Ca2LaTaO6 (R-3, rhombohedral), pressure: 20 GPa / DFT-PBEsol (remark: without LO-TO splitting) / maximum zone-center phonon frequency (no LO-TO splitting) 851 cm⁻¹
RbKAg2Se2 (P-3m1, trigonal) / DFT-PBEsol (remark: doubtful: the gap is so narrow that the bands may be crossed or inverted) / calculated direct band gap 0.055 eV
CaCo3B2 (P6/mmm) / DFT-PBEsol / electron-phonon resistivity at 300 K 12.0 micro-ohm cm
CrMn2Pt (P4/mmm) / DFT-r2SCAN (remark: doubtful: it relaxed to a cell whose proportions differ from the given one's by over 8%) / mean atomic volume 15.6 Å^3/atom
SrCu2O3 (Cmmm, orthorhombic), pressure: 5 GPa / DFT-PBEsol (remark: doubtful) / smallest first-neighbour distance of copper 1.874 Å
Cs2CdZn2O4 (C2/m) / DFT (LDA) / harmonic mean of the directional hole effective masses 1.830 m_0
Hf3S2Se3Te (Cm, monoclinic) / optB88-vdW (remark: doubtful: it includes the strain energy of another functional's geometry) / formation energy per atom -1.24 eV per atom
Sr2Al3Ge (R-3m, rhombohedral) / DFT-r2SCAN (remark: doubtful: two programs disagree under PBEsol) / electron-phonon coupling parameter 0.519
Cs2CuAuBr6 (I4/mmm, tetragonal) / DFT-HSE06 / crystallographic density Dx 4.752 g/cm^3 / mean nearest-neighbor separation 2.703 Å / length of lattice vector a 7.793 Å / lattice constant c 11.57 Å
GaAl3As4 (P3m1) / PET-OMAD-S (machine-learned potential) / formation energy per atom -0.40 eV per atom
ZnB2SiO6 (R-3, rhombohedral) / RPA@r2SCAN / formation energy per atom -2.53 eV per atom
Pd2CuSn4 (R-3m, rhombohedral), pressure: 3 GPa / HISS / density of states N(E) averaged over approximately EF ± 0.2 eV 0.263 states/eV per atom
La2SeSHF (P3m1, trigonal), superlattice, 1/1 stacking / DFT-r2SCAN / calculated band gap 2.32 eV
CsBrF2 (P63/mmc, hexagonal) / rMGGAC (remark: doubtful) / harmonic mean of the directional hole effective masses 3.784 m_0
TiFeNiAl (F-43m, cubic) / DFT-HSE06 (remark: doubtful: it includes the strain energy of another functional's geometry) / formation energy per atom -0.42 eV per atom
Mg3HgS2Te2 (P3m1, trigonal) / LAK / calculated band gap 1.06 eV
Hf2TiSe3S3 (P1, triclinic) / PET-MAD-S 1.6 (machine-learned potential) (remark: doubtful: it includes the strain energy of another functional's geometry) / ΔH_mix relative to Hf2TiSe6 (R-3) and Hf2TiS6 (R-3) 2.097 meV atom⁻¹
SrPbHf2S4O2 (Imm2, orthorhombic) / DFT-PBEsol (remark: doubtful) / average electronic part of the relative permittivity 8.113 / directionally averaged long-wavelength refractive index 2.848
HfCdZn4 (P4/mmm) / PET-MAD-S 1.6 (machine-learned potential) / formation energy per atom -0.08 eV per atom
KNa2AuS2 (Pnnm, orthorhombic) / DFT-HSE06 / isotropic aggregate VS 1.462 km/s / Debye temperature (elastic) 159.3 K
pyrochlore Ca2Ta2O7, uniaxial [111] strain of -4.5% / B3LYP+SOC / mean atomic volume 12.8 Å^3/atom; vs lab value: unstrained Ca2Ta2O7 (Fd-3m): volume 12.67 Å³/atom (diffraction)
Ti2S2SeTe (P3m1) / r2SCAN+rVV10 / crystallographic density Dx 4.647 g/cm^3 / mean nearest-neighbor separation 2.520 Å / length of lattice vector a 3.518 Å / lattice constant c 12.21 Å / mean distance d_avg of the 6 nearest atoms from the Ti site 2.542 Å
GaAl3P3Sb (Cm, monoclinic), pressure: 2 GPa / PET-OMat-S (machine-learned potential) / mean atomic volume 22.4 Å^3/atom
Lu2SbTe (C2/m, monoclinic) / r2SCAN+D3(BJ)-ATM / calculated band gap 0.00 eV
InCdBiBr4Cl2 (C2) / DFT-PBEsol / CBM effective mass 0.86 m_0
YZrIr2Al (I-4m2, tetragonal), uniaxial [001] strain of +2.4%, laterally clamped / PET-OMat-S (machine-learned potential) / lowest optical-branch frequency at the BZ center (negative for an imaginary mode) 80.46 cm⁻¹
Ge3Si11 (R3m) / DFT-HSE06 / mean atomic volume 20.6 Å^3/atom
Ga4PBiSb2 (Pmm2) / SevenNet-0 (machine-learned potential) / lowest optical-branch frequency at the BZ center (negative for an imaginary mode) 41.23 cm⁻¹
CdHg5Se2Te4 (Cm, monoclinic), pressure: 2 GPa / DFT-HSE06 / mean atomic volume 31.9 Å^3/atom
LiSi2P3 (Imm2, orthorhombic), under +2.25% shear between [001] and [100] / PBEsol+D3(BJ) / calculated direct band gap 0.314 eV
Y5Si (C2/m, monoclinic) / DFT-r2SCAN / calculated band gap 0.00 eV
Y2RuNi (P4/mmm, tetragonal) / DFT-PBEsol / lowest optical-branch frequency at the BZ center (negative for an imaginary mode) 91.09 cm⁻¹ / phonon contribution to the basal-plane electrical resistivity at 300 K 15.94 micro-ohm cm / ρc (phonon-limited, 300 K) 7.300 micro-ohm cm / electron-phonon coupling parameter 0.120 / mean free path of electrons at 300 K 21.21 nm